Simulation summary

We ran GGA-PBEsol on Pb₂BiTaO₆ [P4/mmm] and found that its E_form is -1.52 eV per atom. We ran PET-MAD-S 1.6 (machine-learned potential) on BiAs [R3m] (remark: doubtful: it relaxed to a cell whose proportions differ from the given one's by over 8%) and found that its E_form is -0.02 eV per atom. When Mn₂As [P4/nmm] (magnetic ordering: ferromagnetic) is calculated with PBE+rVV10L (remark: doubtful: it includes the strain energy of another functional's geometry), the E_form is -0.17 eV per atom. When TaSiC2 [P-4m2] is calculated with SevenNet-l3i5 (machine-learned potential), the E_form is -0.01 eV per atom. We ran GGA-PBEsol on PtRu₃GeSi₃ [Pm] and found that its E_form is -0.59 eV per atom. We ran SCAN on ordered Mo₀.₇₅W₀.₂₅Te₂ [Imm2] (remark: doubtful: it includes the strain energy of another functional's geometry) and found that its E_form is -0.21 eV per atom. We ran GGA-PBE on damiaoite (PtIn₂) and found that its E_form is -0.45 eV per atom. We ran AM05 on CsW2S6 [Fd-3m] (remark: doubtful: it includes the strain energy of another functional's geometry) and found that its E_form is -0.37 eV per atom. We ran PET-OMat-S (machine-learned potential) on VRe₃ [Cmmm] and found that its E_form is 0.03 eV per atom. We ran PET-OMAD-S (machine-learned potential) on ZrTaSiGe [Pmmm] and found that its E_form is -0.42 eV per atom. We ran GGA-PBE on In₂AlPSb₂ [P3m1] and found that its E_form is -0.14 eV per atom. When CdIn₂Ge₂ [I4₁/amd] is calculated with WC (remark: doubtful: it includes the strain energy of another functional's geometry), the E_form is 0.22 eV per atom. When Re3C [Cmcm] is calculated with SCAN (remark: doubtful: it includes the strain energy of another functional's geometry), the E_form is 0.21 eV per atom. We ran GGA-PBEsol on ordered Ge₀.₇₅Si₀.₂₅ [P4̄m2] and found that its E_form is 0.01 eV per atom. When GeO [Cmce] is calculated with r2SCAN meta-GGA (remark: doubtful: it includes the strain energy of another functional's geometry), the E_form is -1.00 eV per atom. Measurements on GeO (phase not stated) find a formation enthalpy of -261.9 kJ/mol, or -1.357 eV/atom (298 K). When TaWMo2P4 [P3m1] is calculated with GGA-PBEsol, the E_form is -0.02 eV per atom. We ran PET-OMAD-S (machine-learned potential) on Ag₆ZnSn [Pmm2] and found that its E_form is -0.03 eV per atom. We ran GGA-PBEsol on KIF₂ [R3̄m] and found that its E_form is -1.85 eV per atom. We ran SevenNet-l3i5 (machine-learned potential) on TiTaCoAl₅ [P4/mmm] and found that its E_form is -0.30 eV per atom. When InGa₃B₂P₆ [P3m1] is calculated with GGA-PBE (remark: doubtful: it includes the strain energy of another functional's geometry), the E_form is -0.09 eV per atom. We ran GGA-PBE on CsTlSn₂Cl₆ [P4/mmm] (remark: doubtful: it includes the strain energy of another functional's geometry) and found that its E_form is -1.25 eV per atom. We ran PET-OMat-S (machine-learned potential) on PdCoNi₆ [R3̄m] and found that its E_form is 0.11 eV per atom. We ran DFT-LDA on Zn2InSc3O8 [R-3m] and found that its E_form is -2.98 eV per atom. We ran DFT-LDA on Al₃B₅N₆P₂ [P3m1] (remark: doubtful: it includes the strain energy of another functional's geometry) and found that its E_form is -0.31 eV per atom. We ran LAK on PtSb [F4̄3m] and found that its E_form is -0.36 eV per atom. Experimentally, PtSb (P63/mmc) has a formation enthalpy of -105 kJ/mol (298.15 K, direct synthesis calorimetry). We ran PBE+SOC on NaIF2 [R-3m] and found that its E_form is -1.79 eV per atom. We ran SevenNet-l3i5 (machine-learned potential) on Ag₂Nb₂O₃Se₃ [R3] and found that its E_form is -1.07 eV per atom. We ran PW91 on TaNbVN₃ [P3m1] (remark: doubtful: it includes the strain energy of another functional's geometry) and found that its E_form is -1.33 eV per atom. We ran PBE+rVV10L on Cd₅HgS₃Se₃ [P3m1] (remark: doubtful: it includes the strain energy of another functional's geometry) and found that its E_form is -0.52 eV per atom. When Bi₃SbSeTe₅ [Cm] is calculated with PET-OMAD-S (machine-learned potential), the E_form is -0.22 eV per atom. We ran WC on SrMg₂Bi₂ [P3̄m1] (remark: doubtful: it includes the strain energy of another functional's geometry) and found that its E_form is -0.63 eV per atom. When PbHgTe₂ [P3m1] is calculated with DFT-LDA, the E_form is -0.09 eV per atom.